{"formula": "B32 GaLi", "xc": "LDA (VWN)", "remark": "doubtful", "electronic density of states near the Fermi level (within about 0.2 eV) [states/eV per atom]": 0.149}
{"formula": "cubic Sn", "sg": "No. 221", "xc": "PET-OMat-S (machine-learned potential)", "cell volume per atom [Å^3/atom]": 29, "lab value": "Sn (I41/amd): volume 27.06 Å³/atom (298 K, diffraction)"}
{"formula": "hexagonal ordered NaMg₀.₅Hg₀.₅", "sg": "No. 194", "xc": "vdW-DF-cx", "E_form [eV per atom]": -0.2}
{"formula": "AlN", "sg": "Fm-3m", "case": "-3% biaxial strain in the (001) plane", "xc": "DFT-PBE", "mass density [g cm⁻³]": 4.185, "⟨dNN⟩ [Å]": 1.974, "shortest bond length from N to its first coordination sphere [Å]": 1.974, "maximum first-shell N–neighbour separation r_max [Å]": 2.088, "strain component in the direction normal to (001) [%]": 2.613, "lab value": "unstrained AlN (point group 6mm, P63mc): density 3.26 g/cm³"}
{"formula": "Sr2BiTaO6", "sg": "P4/mmm", "xc": "DFT-PBE", "electronic density of states near the Fermi level (within about 0.2 eV) [states/eV per atom]": 0.096}
{"formula": "LuGaO3", "sg": "P63/mmc", "xc": "DFT (LDA)", "E_form [eV per atom]": -3.0}
{"formula": "trigonal PtSn₄S₁₀", "sg": "No. 164", "xc": "rev-vdW-DF2", "calculated lowest direct band-gap energy E_dir [eV]": 1.451}
{"formula": "ordered W₀.₅Mo₀.₅O₃", "case": "2D sheet", "xc": "HSEsol", "remark": "doubtful", "ionisation energy [eV]": 9.8}
{"formula": "triclinic PdCuNa₄F₈", "sg": "No. 2", "case": "(100) plane strained biaxially by +1.6%", "xc": "DFT-r2SCAN", "a-axis lattice constant [Å]": 3.237, "b-axis length [Å]": 5.840, "c-axis length [Å]": 9.443, "mass density [g cm⁻³]": 3.864, "⟨dNN⟩ [Å]": 2.035, "shortest bond length from Na to its first coordination sphere [Å]": 2.246}
{"formula": "trigonal ordered Mg₀.₂₅Zn₀.₇₅O", "sg": "No. 156", "xc": "DFT-r2SCAN", "lowest q = 0 optical phonon frequency ν_opt (minus sign if imaginary) [1/cm]": 74.04}
{"formula": "La2CrFeO6", "sg": "R-3", "xc": "MACE-MPA-0 (machine-learned potential)", "cell volume per atom [Å^3/atom]": 12}
{"formula": "tetragonal Ca₂H₂ClBr", "sg": "No. 99", "xc": "DFT-PBE", "me* [m0]": 0.68}
{"formula": "trigonal Au₃CuSn₄", "sg": "No. 164", "case": "(0001) plane strained biaxially by +2%", "xc": "AM05", "DOS at the Fermi level [states/eV per atom]": 0.345, "E(ε) − E(0) [meV atom⁻¹]": 8.137, "mean in-plane stress σ∥ (positive = tensile) [GPa]": 2.835}
{"formula": "LiReSbBi", "sg": "I4/mmm", "xc": "DFT-PBEsol", "electronic density of states near the Fermi level (within about 0.2 eV) [states/eV per atom]": 0.731, "spin polarisation in the vicinity of the Fermi level [%]": 3.74, "largest on-site spin moment [μ_B]": 0.147}
{"formula": "trigonal GeSSe", "sg": "No. 156", "case": "uniaxial [11̄00] strain of +1%, laterally clamped", "xc": "PBE+D3(BJ)", "E(ε) − E(0) [meV atom⁻¹]": 0.876, "tension-positive uniaxial stress [GPa]": 1.343}
{"formula": "spinel Cr₂CdS₄", "xc": "DFT-PBEsol", "largest on-site spin moment [μ_B]": 2.740, "lab value": "ordered moment 3 μB (normal cubic spinel, single crystal, for Cr, 2 K, SQUID magnetometry)"}
{"formula": "MnP-type NiSi", "case": "(001) plane strained biaxially by +2.4%, remaining dimensions unchanged", "xc": "MACE-MPA-0 (machine-learned potential)", "E(ε) − E(0) [meV atom⁻¹]": 15.57, "mean in-plane stress σ∥ (positive = tensile) [GPa]": 8.057}
{"formula": "orthorhombic Co₉NbTaTi", "sg": "No. 38", "xc": "DFT-PBE", "cell volume per atom [Å^3/atom]": 12}
{"formula": "wurtzite CdSe", "sg": "P63mc", "xc": "DFT-PBEsol", "a-axis lattice constant [Å]": 4.296, "c-axis length [Å]": 7.013, "mass density [g cm⁻³]": 5.672, "⟨dNN⟩ [Å]": 2.629, "minimum distance from Cd to any other atom [Å]": 2.629, "lab value": "a = 4.299, c = 7.01 Å (wurtzite, 298 K), density 5.74 g/cm³ (300 K)"}
{"formula": "tetragonal Li₃PS₄", "sg": "No. 121", "case": "(110) plane strained biaxially by -0.75%", "xc": "GLLB-SC", "me* [m0]": 1.33}
{"formula": "orthorhombic H", "sg": "No. 65", "case": "+2.25% shear deformation between [010] and [100]", "xc": "r2SCAN+D3(BJ)", "⟨dNN⟩ [Å]": 0.741, "shortest bond length from H to its first coordination sphere [Å]": 0.741, "maximum first-shell H–neighbour separation r_max [Å]": 0.741}
{"formula": "trigonal ordered AlAs₀.₅P₀.₅", "sg": "No. 156", "xc": "GFN1-xTB (tight binding)", "remark": "without LO-TO splitting", "highest phonon wavenumber at q = 0 (without LO–TO splitting) [1/cm]": 389}
{"formula": "Yb2Ti2O7", "sg": "Fd-3m", "case": "+4.5% biaxial strain in the (001) plane", "xc": "DFT-PBEsol", "remark": "4f levels left out", "E(ε) − E(0) [meV atom⁻¹]": 52.70, "mean in-plane stress σ∥ (positive = tensile) [GPa]": 16.12}
{"formula": "HfN", "sg": "P-6m2", "xc": "DFT (LDA)", "remark": "doubtful: it includes the strain energy of another functional's geometry", "total energy with respect to the NaCl-type structure [meV atom⁻¹]": 408.8}